Computed values

crystal; space group; system; method; remark; result; experiment
Ni2Mn2Ba2Sb3As; C2; -; vdW-DF-cx; doubtful: it includes the strain energy of another functional's geometry; E_f -0.48 eV atom⁻¹; -
vacancy-ordered double perovskite cesium hexachlorogermanate; -; -; r2SCAN; -; mean atomic volume 30.5 Å3/atom; volume = 29.56 Å³/atom (diffraction)
Lu4P3Sb; Cmmm; -; PET-OMat-S (machine-learned potential); -; mean atomic volume 22.9 Å3/atom; -
NiIrNa2; R3m; -; LDA; -; magnetic moment 0.25 Bohr magnetons per atom; -
ilmenite-type magnesium metagermanate; R-3; uniaxial [0001] strain of -2%; AM05; -; calculated smallest direct gap 4.092 eV; unstrained MgGeO3 (Pbca): optical gap = 5.68 eV (polycrystal, 295 K, diffuse reflectance)
HfTeSe; C2/m; at 6 GPa; r2SCAN+rVV10; -; average DOS within approximately ±0.2 eV of the Fermi level 0.124 states/eV per atom; -
Al4In4NAs7; R3m; -; PET-MAD-S 1.6 (machine-learned potential); -; lowest Γ-point phonon frequency excluding acoustic modes (imaginary reported as negative) 26.56 cm^-1; -
Be2PN3; Cmc21; -; r2SCAN; -; E_f -1.17 eV atom⁻¹; -